Calculated properties

Crystal & Symmetry & System & lab value & Functional & Remark & Result \\
\hline
ordered AlSe0.5S0.5 & P3m1 & - & - & an optimally tuned hybrid with spin-orbit coupling & - & computed band gap 1.15 eV \\
Cu3As & Pm-3m & - & Cu3As (P-3c1): volume = 13.48 Å³/atom (diffraction) & r2SCAN & - & volume 12.8 Å³ per atom \\
Sc2GeTe4 & C2/m & - & - & HSE06 & - & computed band gap 0.72 eV \\
Li4Pd3 & I4/mmm & - & - & r2SCAN & - & bulk modulus 53 GPa \\
InNbO4 & C2/m & - & InNbO4 (P2/c): volume = 11.96 Å³/atom (diffraction) & HSE06 & - & volume 14.2 Å³ per atom \\
SmFe2SiC(110) & Cmcm & - & - & r2SCAN & - & surface energy 2.07 J/m² \\
scheelite HoVO4 & - & - & - & r2SCAN & 4f moments left out & magnetic moment 0.00 μB per atom \\
Lu2MgTe4 & Fd-3m & - & - & HSE06 & - & computed least direct gap 1.36 eV; computed band gap with spin-orbit coupling 1.03 eV \\
HgBeSe2 & I-42d & - & - & r2SCAN & - & formation energy -0.57 eV per atom \\
Hf12TiN7F & P1 & nonmagnetic calculation & - & r2SCAN & - & formation energy -1.43 eV per atom \\
Ti5CN4 & R-3m & - & - & r2SCAN & - & surface energy of the lowest termination of the easiest face 1.56 J/m²; work function of the lowest termination of the easiest face 2.99 eV \\
Nb5GaSn2 & I4/mcm & - & - & r2SCAN+rVV10 & - & magnetic moment 0.00 μB per atom \\
La3NS3 & Pnma & - & - & r2SCAN+D4 & - & formation energy -2.38 eV per atom \\
SiAs4Se8(311) & F-43m & - & - & r2SCAN+rVV10 & - & surface energy 0.31 J/m² \\
Zr2PbN & P6_3/mmc & - & - & r2SCAN+rVV10 & - & bulk modulus 142 GPa \\
Hf2ZrNi4Si4 & Immm & - & - & PBEsol & - & bulk modulus 189 GPa \\
monticellite (CaMgSiO4) & Pnma & - & - & an optimally tuned hybrid & - & computed band gap 8.38 eV \\
Sr2Bi2Te5 & P-3m1 & - & - & r2SCAN+rVV10 & - & computed band gap 0.86 eV \\
ordered Rb0.25Na0.75Ag2 & R3m & - & - & r2SCAN & - & volume 21.9 Å³ per atom \\
GeVO(PO4) & P-1 & - & - & r2SCAN+U & - & bulk modulus 43 GPa \\
Sc2GeS & I41/amd & - & - & r2SCAN+rVV10 & - & shear modulus 61 GPa; Young's modulus 149 GPa \\
Pr2O2S & P-3m1 & - & formation enthalpy = -1743 kJ/mol, or -3.612 eV/atom (powder, average of compiled experimental values) & r2SCAN & - & formation energy -3.33 eV per atom \\
Sc4TiN5 & C2/m & rich: N & - & r2SCAN & - & surface energy of the lowest termination of the easiest face at the N-rich limit 1.37 J/m²; work function of the lowest termination of the easiest face at the N-rich limit 2.55 eV \\
ordered Zr0.5Ti0.5N & R-3m & neutral N vacancy defect, at the N-rich extreme & - & r2SCAN & - & formation energy 3.24 eV \\
Ni3Si4(10-14) & R-3m & - & - & r2SCAN & on (10−14), S next to Si, H to Ni & barrier to splitting adsorbed H2S in r2SCAN 0.16 eV; transition-state energy for splitting H2S in r2SCAN -0.42 eV \\
Ag2Ga & P-62m & - & - & MS2 & - & magnetic moment 0.00 μB per atom \\
VZn2Ga & P4/mmm & nonmagnetic calculation & - & r2SCAN+rVV10 & - & formation energy -0.19 eV per atom \\
Ti5Si2Sb & I4/mcm & (001) surface & - & r2SCAN & - & surface energy 1.65 J/m² \\
Y7Rh3 & P6_3mc & - & - & r2SCAN & - & volume 26.0 Å³ per atom \\
orthorhombic CaZrO3 & Pnma & - & - & r2SCANh & - & computed band gap 5.47 eV \\
Cd3ZnTe4 & P-43m & - & - & HSE06+D3 & - & formation energy -0.48 eV per atom \\
Ba7Sr8MgO16 & C2/m & nonmagnetic calculation & - & r2SCAN0 & - & formation energy -2.78 eV per atom \\